Calculations on 2H-ScCuO2 (P63/mmc) (+2% uniaxial strain along [0001]) with DD-r2SCANH yield a theoretical bandgap energy of 4.10 eV. In the lab, unstrained ScCuO2 (phase not stated) shows an optical gap of 3.3 eV.

Calculations on Ti₂TaCd (Fm3̄m, #225) with r2SCAN yield a density of states within about 0.2 eV of the Fermi energy of 1.143 states/eV per atom, an average electron speed at the Fermi level of 2.822 10⁵ m/s, an intraband plasma frequency ω_p (isotropic average) of 3.926 eV and a ρ × λ (directional average) of 9.909 10⁻¹⁶ Ω m².

With mBJ, we obtain for YSbO3 (R3m) (on the lattice of InSbO3) a theoretical bandgap energy of 4.52 eV.

With r2SCAN+D4, we obtain for CaCu2SiSe4 (I-42m) (on the lattice of CaCu2SiS4) a lowest ω_opt(Γ) (< 0 if imaginary) of -56.12 1/cm, an average ε_∞ of 7.511 and a direction-averaged n(0) of 2.741.

With PBEsol+SOC, we obtain for vacancy-ordered double perovskite Rb₂TiCl₆ (Fm3̄m, #225) a volume per atom of 27.0 A^3/atom. In experiments on it, the volume is 27.13 Å³/atom (diffraction).

Calculations on ZnO (F-43m) (-0.8% uniaxial strain along [110]) with Tersoff (force field) yield a lowest ω_opt(Γ) (< 0 if imaginary) of 653.7 1/cm.

Calculations on alpha-PtO₂ (P6₃mc, #186) (+2% biaxial strain in the (0001) plane) with PET-OMat-S+D3(BJ) (machine-learned potential) yield a volume per atom of 12.3 A^3/atom.

Calculations on Ca₂AsH (P3̄m1, #164) with r2SCAN yield an effective mass of electrons of 0.71 m_0.

Calculations on Bi₂OS₂ (P4/nmm, #129) with vdW-DF-C09 yield a volume per atom of 21.9 A^3/atom.

With PBEsol, we obtain for MgAg₂SnSe₄ (I4̄, #82) an E_f of -0.45 eV/atom.

Calculations on MoAg (Amm2, #38) with PBEsol yield a bulk modulus B_0 of 156 GPa.

Calculations on Fr₂RbH₃ (I4/mmm, #139) (-2% biaxial strain in the (100) plane) with SG4 (remark: without LO-TO splitting) yield a highest phonon wavenumber at q = 0 (without LO–TO splitting) of 655 1/cm.

With PBEsol, we obtain for Mg5ZnS2Te4 (P3m1) (+1.2% biaxial strain in the (0001) plane) a volume per atom of 29.0 A^3/atom.

Calculations on K2NiF4-type Ca2SiO4 (I4/mmm) (-1% biaxial strain in the (100) plane) with PBEsol yield a lowest ω_opt(Γ) (< 0 if imaginary) of 197.1 1/cm, an average ε_∞ of 3.798 and a direction-averaged n(0) of 1.949. Experiment gives unstrained Ca2SiO4 (β (larnite), P21/c) a refractive index of 1.715 (at 589 nm).

With PBEsol, we obtain for YCuSeTe (R3̄m, #166) a theoretical bandgap energy of 1.02 eV.

With LDA, we obtain for Ca6SnPbNF (F-43m) (remark: doubtful: it includes the strain energy of another functional's geometry) an E_f of -1.44 eV/atom.

Calculations on AlGaSe3 (Cc) with WC (remark: doubtful) yield an effective mass of electrons of 0.23 m_0.

With r2SCAN+D3(BJ), we obtain for Ti2TeSe5 (Pm) a volumetric mass density of 5.634 g/cm^3, an avg. NN distance r_NN of 2.509 Å, a lattice parameter a of 5.353 Å, a cell length b of 3.577 Å, a cell parameter along the c axis of 9.583 Å and a β (conventional cell) of 96.76 degrees.

Calculations on BeCd3SeTe3 (Pmm2) with PBEsol yield a lowest ω_opt(Γ) (< 0 if imaginary) of 27.11 1/cm.

With PET-OMat-S (machine-learned potential), we obtain for Nb₃Ru (C2/m, #12) a volume per atom of 17.0 A^3/atom.

With TASK, we obtain for reidite (ZrSiO₄) (I4₁/a, #88) (+0.8% biaxial strain in the (001) plane) a theoretical bandgap energy of 5.44 eV. In the lab, unstrained ZrSiO4 (I41/amd) shows a band gap of 7.1 eV (estimate from synchrotron-excited luminescence spectra).

With MACE-MPA-0 (machine-learned potential), we obtain for BaCa2Zn3O3S3 (R3) a bulk modulus B_0 of 61 GPa.

Calculations on ScKF₄ (P4/mmm, #123) (on the lattice of ScAgF4) with DD-PBE0 yield a theoretical bandgap energy of 10.77 eV.

With HSE06, we obtain for rock-salt BN a theoretical bandgap energy of 2.36 eV. When BN (hexagonal, P63/mmc) is measured, the band gap is 5.97 eV (single crystal).